DFT results

| Crystal | Space group | Case | measured | Method | Remark | Result |
|---|---|---|---|---|---|---|
| Y4Ir7Ge6 | Im-3m | - | - | HISS | - | near-Fermi-level density of states (DOS, window half-width ≈ 0.4 eV) 0.271 states/eV per atom |
| 1T-platinum disulphide | - | Ni replacing Pt, 1 out of 9 | undoped PtS2 (P-3m1): band gap = 0.7 eV (powder, quoted from Hulliger) | optB86b-vdW+U | - | calculated width of the largest electronic gap close to EF 0.322 eV; calculated gap between the highest occupied and lowest unoccupied levels 0.322 eV |
| L12 Pt3Ag | Pm-3m | Mg substituting for Pt, 1 in 24 | - | optB88-vdW | doubtful: it includes the strain energy of another functional's geometry | substitution energy E_sub -1.6 eV |
| potassium metatantalate | R-3 | (11-20) slab, 10.9 Å thick layer | - | r²SCAN | - | E_vac − E_VBM 6.8 eV |
| Co2AlSi2 | P-3m1 | Zr replacing Al, 1 out of 9 | - | optB88-vdW | doubtful: it includes the strain energy of another functional's geometry | substitution energy E_sub 0.8 eV |
| Pt3Al | Pm-3m | Pd replacing Pt, 1 out of 24 | - | r²SCAN | - | unit cell dimension a 3.888 Å; average distance from the dopant site to its 12 nearest neighbors 2.747 Å; volumetric strain based on volume per atom -0.061 % |
| La2Rh3NiAs4 | P-4m2 | - | - | v2-sregTM | - | near-Fermi-level density of states (DOS, window half-width ≈ 0.4 eV) 0.639 states/eV per atom |
| 1T-vanadium dibromide | - | - | - | LDA (VWN) | not the ground state | total magnetic moment per atom 1.0 Bohr magnetons per atom |